Calculated properties

Calculations on ordered Al0.5In0.5GaO3 (space group P-3m1) with vdW-DF yield a volume of 11.5 Å³ per atom.

With PBE, we obtain for LaPt2Si (space group R-3m) (+1% uniaxial strain along [11-20]) a volume of 20.8 Å³ per atom.

With LAK, we obtain for MnRuAs (space group P-62m) (+3% biaxial strain in the (0001) plane) a volume of 15.5 Å³ per atom. As measured, unstrained MnRuAs (P-62m) has a volume of 14.76 Å³/atom (diffraction).

Calculations on TiCu (space group P-6m2) (at 3 GPa) with EAM (force field) (remark: doubtful: it relaxed to a cell whose proportions differ from the given one's by over 8%) yield a volume of 14.6 Å³ per atom. As measured, TiCu (P4/mmm) at ambient pressure has a volume of 14.08 Å³/atom (diffraction).